Na₃CoO₂ (No. 136) was studied in DD-RSH-CAM, where its computed largest energy gap near the Fermi level equals 1.505 eV, its computed ε(lowest unoccupied) − ε(highest occupied) equals 1.505 eV and its maximum site-projected spin moment equals 2.270 Bohr magnetons.
Within HSE06 hybrid DFT, K₂TlSbCl₆ (No. 146) is found to have a computed largest energy gap near the Fermi level of 3.353 eV and a computed ε(lowest unoccupied) − ε(highest occupied) of 3.353 eV.
Fe substituting for Pt in a sheet of PtS₂ (platinum disulphide) (25% Fe substitution) was studied in DFT (PBEsol), where its computed largest energy gap near the Fermi level equals 0.639 eV and its computed ε(lowest unoccupied) − ε(highest occupied) equals 0.000 eV.
Bi substituting for Sn in BaHgSnS₄ (No. 40) (1/4 substitution) was studied in HSE06 hybrid DFT, where its computed largest energy gap near the Fermi level equals 1.169 eV, its computed ε(lowest unoccupied) − ε(highest occupied) equals 0.834 eV, its total spin moment per cell equals 1 Bohr magnetons and its maximum site-projected spin moment equals 0.286 Bohr magnetons. In experiments on undoped BaHgSnS4 (Ama2), the band gap is 2.77 eV (powder).
Ag₂CdGeSe₂Te₂ (No. 5) was studied in r2SCAN meta-GGA, where its computed largest energy gap near the Fermi level equals 0.270 eV and its computed ε(lowest unoccupied) − ε(highest occupied) equals 0.270 eV.
Within r2SCAN meta-GGA, Nb substituting for Sn in Ca2SnO4 (Pbam) (1 in 4) is found to have a computed largest energy gap near the Fermi level of 2.816 eV and a computed ε(lowest unoccupied) − ε(highest occupied) of 0.262 eV. Experimentally, undoped Ca2SnO4 (Pbam) has a band gap of 5.05 eV.
YTl2GaI6 (R3) was studied in DSH, where its computed largest energy gap near the Fermi level equals 3.891 eV and its computed ε(lowest unoccupied) − ε(highest occupied) equals 3.891 eV.
Within DD-RSH-CAM, MgTiO₃ (magnesium titanium trioxide) (No. 2) is found to have a computed largest energy gap near the Fermi level of 7.619 eV and a computed ε(lowest unoccupied) − ε(highest occupied) of 7.619 eV. When MgTiO3 (geikielite, R-3) is measured, the band gap is 3.7 eV.
Within r2SCAN+rVV10, SrSnTeO₆ (No. 149) is found to have a computed largest energy gap near the Fermi level of 3.481 eV and a computed ε(lowest unoccupied) − ε(highest occupied) of 3.481 eV.
Fe substituting for Sn in Ag2CdSnSSe3 (Cm) (1 in 4) was studied in HSEsol, where its computed largest energy gap near the Fermi level equals 0.654 eV, its computed ε(lowest unoccupied) − ε(highest occupied) equals 0.000 eV, its total spin moment per cell equals 4 Bohr magnetons and its maximum site-projected spin moment equals 3.778 Bohr magnetons.
Within HLE17, Ru substituting for Al in zinc blende aluminium antimonide (1/16 substitution) is found to have a computed largest energy gap near the Fermi level of 0.566 eV and a computed ε(lowest unoccupied) − ε(highest occupied) of 0.000 eV. Experiment gives undoped AlSb (F-43m) a band gap of 1.65 eV (300 K).
In₂Al₅As₆Sb (No. 8) was studied in r2SCAN-L, where its computed largest energy gap near the Fermi level equals 1.228 eV and its computed ε(lowest unoccupied) − ε(highest occupied) equals 1.228 eV.
Au₃VSe₄ (No. 215) was studied in r2SCAN+D3(BJ)-ATM, where its computed largest energy gap near the Fermi level equals 0.713 eV and its computed ε(lowest unoccupied) − ε(highest occupied) equals 0.713 eV.
Within r2SCAN meta-GGA, Pd substituting for Sn in SnS₂ (stannic sulfide) (No. 141) (1/8 substitution) is found to have a computed largest energy gap near the Fermi level of 1.181 eV and a computed ε(lowest unoccupied) − ε(highest occupied) of 1.181 eV. In the lab, undoped SnS2 (P-3m1) shows a band gap of 2.31 eV.
Ta substituting for Mg (6-fold site) in Mg₂Mo₃O₈ (No. 186) (1/4 substitution) was studied in r2SCAN meta-GGA (remark: doubtful: a label or description may not fit the structure that was computed), where its computed largest energy gap near the Fermi level equals 0.393 eV and its computed ε(lowest unoccupied) − ε(highest occupied) equals 0.000 eV.
Ga₅Al₃N₄P₄ (No. 6) was studied in PBE0, where its computed largest energy gap near the Fermi level equals 0.858 eV and its computed ε(lowest unoccupied) − ε(highest occupied) equals 0.858 eV.